We ran r2SCAN+D3(BJ)-ATM on Cu2S (P43212) (+1% uniaxial strain along [110], other dimensions held) and found that its computed band gap Eg is 0.89 eV. When unstrained Cu2S (phase not stated) is measured, the band gap is 1.2 eV (0 K). We ran DFT (r2SCAN) on Fe1 Mn1 O6 P2 (R3m) and found that its computed band gap Eg is 0.00 eV. We ran hybrid DFT (HSE06) on zinc-blende GaN and found that its computed band gap Eg is 2.60 eV. As measured, it has a band gap of 3.23 eV (zincblende, 298 K). When Al1 B1 P2 (P3m1) is calculated with HSE06@PBE, the computed band gap Eg is 1.19 eV. We ran DFT-PBE on ZnAl2Se4 (Fd-3m) (on the lattice of ZnMn2Se4) and found that its computed band gap Eg is 1.37 eV. Experiment gives unstrained ZnAl2Se4 (phase not stated) a band gap of 3.68 eV (single crystal, 10 K, direct, A exciton series limit, E||c, excitonic reflection spectra). When Al4As3Sb (R3m) (+2% biaxial strain in the (0001) plane, other dimensions held) is calculated with PBE+D3(BJ), the computed band gap Eg is 0.65 eV. When defect chalcopyrite ZnGa2S4 (I-4) (+0.5% uniaxial strain along [100]) is calculated with HSE06@PBE, the computed band gap Eg is 3.45 eV. We ran GW (G₀W₀@PBE) on 4H-SiC (P63mc) ((0001)-plane biaxial strain: +1.5%) and found that its computed band gap Eg is 3.06 eV. Experimentally, unstrained SiC (4H, P63mc) has a band gap of 3.2 eV (scanning tunnelling spectroscopy). We ran hybrid DFT (HSE06) on rutile TiO2 (P42/mnm) (-2% uniaxial strain along [001]) and found that its computed band gap Eg is 3.37 eV. In the lab, unstrained TiO2 (rutile, P42/mnm) shows a band gap of 3.0 eV (bulk). When Al2PBi (R-3m) is calculated with DFT (LDA), the computed band gap Eg is 0.00 eV. When YAlN2 (P3m1) is calculated with GW (G₀W₀@PBEsol), the computed band gap Eg is 2.72 eV. When AgAlMo2O8 (P2/c) is calculated with HSE06@PBE, the computed band gap Eg is 3.60 eV. We ran DFT-PBEsol on Fe2 Hf1 O6 Sr1 (R32) (at the lattice parameters of SrAl2HfO6) and found that its computed band gap Eg is 0.00 eV. We ran DFT-PBEsol on delta-WN (P-6m2) (-1.5% uniaxial strain along [11-20]) and found that its computed band gap Eg is 0.00 eV. When Al1 As3 In2 (Cc) ((010)-plane biaxial strain: -1%) is calculated with HSE06@PBE, the computed band gap Eg is 1.09 eV. When a sheet of GeO is calculated with HSEsol, the computed band gap Eg is 3.17 eV. We ran DFT-PBEsol on Pd1 Pt3 Sn4 Ti4 (P-43m) and found that its computed band gap Eg is 0.75 eV. When Al2 Ga1 N3 (P-3m1) ((10-10)-plane biaxial strain: +3.6%) is calculated with GW (G₀W₀@PBEsol), the computed band gap Eg is 3.33 eV. When Al2 Ga1 N3 (alloy, P63mc) is measured, the band gap is 4.87 eV (film, optical transmittance and reflectance). We ran DFT-PBE on Cr2 K1 La1 O6 (P4/mmm) and found that its computed band gap Eg is 0.00 eV. When alumotantite (AlTaO4) ((010)-plane biaxial strain: +1%) is calculated with HSE06@PBE, the computed band gap Eg is 5.22 eV. We ran B3LYP on Al1 N2 Sc1 (P4/mmm) ([100] axis strained uniaxially by +1%) and found that its computed band gap Eg is 2.27 eV. We ran DFT (LDA) on Al1 B1 Mn3 (Pm-3m) (at a pressure of 10 GPa) and found that its computed band gap Eg is 0.00 eV. When Na2TaNbO6 (R3) (+1% biaxial strain in the (0001) plane) is calculated with HSE06@PBE, the computed band gap Eg is 6.19 eV. When YSc2In2N5 (R-3m) (+2% uniaxial strain along [1-100], other dimensions held) is calculated with PW91, the computed band gap Eg is 1.29 eV. When Al5SbAs4 (R3m) is calculated with hybrid DFT (HSE06), the computed band gap Eg is 1.25 eV. We ran PBE+D3 on Ga1 Ge1 In1 (P63/mmc) (at the lattice parameters of InAlGe) and found that its computed band gap Eg is 0.00 eV. When Ge1 Ir1 Ni1 (P4/nmm) (at the lattice parameters of RuIrGe) is calculated with DFT-PBEsol, the computed band gap Eg is 0.00 eV. We ran WC on Co3 Fe1 Ni3 Pt1 (P-4m2) and found that its computed band gap Eg is 0.00 eV. We ran PBE0@PBE on Nb1 O8 Rb3 (I-42m) (at the lattice parameters of K3NbO8) and found that its computed band gap Eg is 5.96 eV. We ran DFT-PBEsol on CoAsO3 (R3c) (remark: doubtful: the gap is so narrow that the bands may be crossed or inverted) and found that its computed band gap Eg is 0.09 eV. We ran GW (G₀W₀@PBE) on 2H-WSe2 (P63/mmc) (+3.6% equibiaxial strain in (0001), other strain components zero) and found that its computed band gap Eg is 1.11 eV. As measured, unstrained WSe2 (2H, P63/mmc) has a band gap of 1.2 eV. When Ge1 O2 Sn1 (P4/nmm) ((001)-plane biaxial strain: +0.75%) is calculated with DFT (LDA), the computed band gap Eg is 0.95 eV.